First-principles data

1. Ba6N6ORe2 [R-3, no. 148]: HSE06 hybrid DFT net magnetization 0.00 Bohr magnetons per atom
2. Fe4MoTa [P-3m1, no. 164]: r2SCAN meta-GGA net magnetization 1.33 Bohr magnetons per atom
3. Fe2GeMo [Ama2, no. 40]: r2SCAN meta-GGA net magnetization 1.28 Bohr magnetons per atom
4. Cu3O4Pb [Pc, no. 7]: DFT (PBEsol) net magnetization 0.13 Bohr magnetons per atom
5. Al4Pt2V [R-3m, no. 166]: PBEsol+SOC (remark: not the ground state) net magnetization 0.00 Bohr magnetons per atom
6. Fe3Ni5 [R-3m, no. 166], ε_biax = +1.6% in the (0001) plane, all other strains zero: DFT (PBEsol) net magnetization 1.35 Bohr magnetons per atom
7. Ag3Co3Mo2 [Amm2, no. 38], ε = +3% along [010], all other strain components zero: r2SCAN meta-GGA net magnetization 0.60 Bohr magnetons per atom
8. VO2 [C2/m]: HSE06 hybrid DFT net magnetization 0.33 Bohr magnetons per atom
9. SbSeU [P4/nmm, no. 129]: PBEsol+SOC net magnetization 0.68 Bohr magnetons per atom [experiment: saturation moment per atom = 0.56 μB (5 K, spontaneous moment from easy-axis magnetisation)]
10. Au2V [Cmcm, no. 63], (001) in-plane biaxial strain of -1.5%: DFT (PBEsol) net magnetization 0.00 Bohr magnetons per atom
11. GeMnZr [I4/mmm, no. 139], ε_[001] = +1.5%, uniaxial: SCAN net magnetization 0.82 Bohr magnetons per atom
12. C2PtTb [Amm2, no. 38], ε_[100] = +1%, uniaxial: r2SCAN meta-GGA (remark: doubtful: the cells may be in different spin or electronic states, so their differences needn't come from the stated change) net magnetization 1.46 Bohr magnetons per atom
13. VPd6In [P4/mmm]: r2SCAN meta-GGA net magnetization 0.15 Bohr magnetons per atom
14. Fe3Nb2Ni [R-3m, no. 166], 120° magnetic order: AM05 net magnetization 0.00 Bohr magnetons per atom
15. Fe2Mg4Rh8TaZr [I4/mmm, no. 139]: OFR2 net magnetization 0.55 Bohr magnetons per atom
16. CoIn2Ir [P4/mmm, no. 123]: DFT (PBEsol) net magnetization 0.13 Bohr magnetons per atom